Computed values

HSE06 predicts that KSrHf₂O₆ (potassium strontium hafnium oxide) (#123) has a calculated band gap of 0.00 eV.
PBEsol+D3(BJ) predicts that GaAlCdSe₃Te (#1) ((100)-plane biaxial strain: +3%, cell clamped out of plane) has a calculated band gap of 1.41 eV.
HSE06 gives Mg₃Ge₂ZnO₆ (#6) (lattice parameters set to Mg₃Sn₂ZnO₆ values) a calculated band gap of 3.25 eV.
HSE06 gives AgYSeTe (#166) a calculated band gap of 2.29 eV.
HSE06 predicts that Hf₃Sr₃Sb₂P₄ (#2) has a calculated band gap of 0.00 eV.
rev-vdW-DF2 predicts that In₂Al intermetallic (#123) has a calculated band gap of 0.00 eV.
HSE06 predicts that Rb₂PbZnF₆ (rubidium lead zinc fluoride) (#225) (P = 2.5 GPa) has a calculated band gap of 5.46 eV.
r²SCAN gives Sc₆Sn₂O (scandium tin oxide) (#164) a calculated band gap of 0.00 eV.
HSE06 predicts that Ca2CuAl3 (R-3m) has a calculated band gap of 0.00 eV.
r²SCAN+SOC gives CaIn₂SnO₆ (calcium indium tin oxide) (#146) (P = 12 GPa) a calculated band gap of 2.80 eV.
HSE06 gives Ti3Ru2Zn (P4/mmm) a calculated band gap of 0.00 eV.
HSE06 predicts that Cd4Zn3S5Te2 (R3m) (+1% biaxial strain in the (0001) plane) has a calculated band gap of 0.55 eV.
In experiments on In2S3 (beta, tetragonal, I41/amd), the band gap is 2.0 eV (single crystal, optical absorption). evGW0@r²SCAN gives ε-In₂S₃ a calculated band gap of 1.49 eV.
Experimentally, unstrained GaAs0.5Sb0.5 (alloy, F-43m) has a band gap of 0.81 eV. HSE06 predicts that Ga2AsSb (P3m1) (on the lattice of Al2AsSb) has a calculated band gap of 0.00 eV.
QSGW predicts that Al₂In₂PAs₃ (#115) has a calculated band gap of 1.89 eV.
HSE06 gives Zr2CuP (Amm2) a calculated band gap of 0.00 eV.
HSE06 predicts that SrLaGe4 (I-4m2) has a calculated band gap of 0.00 eV.
LDA predicts that Ti₂Pd₂LiAg intermetallic (#38) has a calculated band gap of 0.00 eV.
HSE06 predicts that Ti₅Ag₃ intermetallic (#115) has a calculated band gap of 0.00 eV.
HSE06 gives CaGeIn4O8 (R3m) a calculated band gap of 1.92 eV.
r²SCAN gives ZnCdSn2P2As2 (C2) a calculated band gap of 0.51 eV.
optB88-vdW predicts that CuBSe₂ (#12) has a calculated band gap of 0.00 eV.
PBE0-1/3 gives Mg₂Cd₄Se₃STe₂ (#5) a calculated band gap of 2.89 eV.
HSE06 predicts that AlGa₂N₂Sb (#8) has a calculated band gap of 0.00 eV.